According to GGA-PBE, PaAs2 [P4/nmm] has a volume of 21.9 Å³ per atom. Experiment gives it a volume of 21.33 Å³/atom (diffraction).
At the rev-vdW-DF2 level, Tl2SrXeS2 [P-3m1] shows an energy of formation of -0.96 eV per atom.
At the r²SCAN level, TbCo2Si2 [I4/mmm] shows an energy of formation of -0.76 eV per atom.
At the VASP (PBEsol) level, CuAlO2 containing 10^17.1 Mg atoms/cm³, grown at 1100 °C, anion richness 0.9 (0 = anion-poor, 1 = anion-rich) and copper share 1 shows a log10 of the compensating charge per cm³ of 16.41 and a supersaturation of -1.62 eV.
At the r2SCAN+rVV10 level, Cs3BiTe4 [P1] shows a net moment of 0.00 μB per atom.
At the GGA-PBE level, RbAu5Sn4 [P-3m1] shows a volume of 26.7 Å³ per atom.
According to r2SCAN+rVV10, a (010)-oriented LiRu2Al3 surface [Cmmm] has a work function of 3.12 eV.
According to r²SCAN, Sc2Au3 [I4/mmm] has a density of 12.04 g/cm³, an energy above competing phases of 7 meV/atom, a cohesive energy of 4.52 eV/atom and a states at Fermi level of 0.45 per eV per atom.